Task: estimate the HSE06 result for tetragonal Y2BiN2 in I4/mmm.
Answer: calculated band gap 0.0 eV

Q: What does rVV10 give for triclinic C16H12N8Te2 in P-1?
A: The calculated band gap is 1.7 eV.

Task: estimate the r²SCAN result for C40 TiSi2 in P6_222 (uniaxial [1-100] strain of +0.5%).
Answer: calculated band gap 0.0 eV
Measurements on unstrained TiSi2 (Fddd) find a band gap of 0 eV (a metal, no gap).

Q: What does PBEsol give for NaYO2 in R-3m (remark: doubtful: two programs disagree under PBEsol)?
A: The calculated band gap is 4.4 eV.

Q: What does r2SCAN+rVV10 give for tetragonal Zr4NiGa in P4/mcc (under 12 GPa pressure)?
A: The calculated band gap is 0.0 eV.

Task: estimate the mBJ result for triclinic Mg2Si2SbPAs2 in P1.
Answer: calculated band gap 1.5 eV

Q: What does TPSSh give for tetragonal Pb4SSe2Te in P4mm (remark: doubtful)?
A: The calculated band gap is 0.7 eV.

Task: estimate the evGW0@PBEsol result for monoclinic BaSrCd4O6 in C2/m (in the unit cell of BaSrCa4O6).
Answer: calculated band gap 1.6 eV

Task: estimate the r²SCAN result for trigonal AgAu2CuIn2 in P3m1.
Answer: calculated band gap 0.0 eV

Task: estimate the r2SCANh result for SnSTe in I212121.
Answer: calculated band gap 1.9 eV

Q: What does M11 give for orthorhombic Pb3ZnSSe3 in Amm2?
A: The calculated band gap is 5.3 eV.

Task: estimate the evGW0@r2SCAN result for monoclinic Ga7P6Sb in Cm.
Answer: calculated band gap 1.7 eV

Q: What does PBEsol+DMFT give for orthorhombic Ta4FeCu3 in Pmmm?
A: The calculated band gap is 0.0 eV.

Q: What does HISS+SOC give for monoclinic C3H9ClSi in P2_1/m (under 4 GPa pressure)?
A: The calculated band gap is 8.3 eV.

Task: estimate the HSE06 result for rhombohedral B5AlN4P2 in R3.
Answer: calculated band gap 3.4 eV

Q: What does HSE06 give for orthorhombic La2S2Te in Immm?
A: The calculated band gap is 2.7 eV.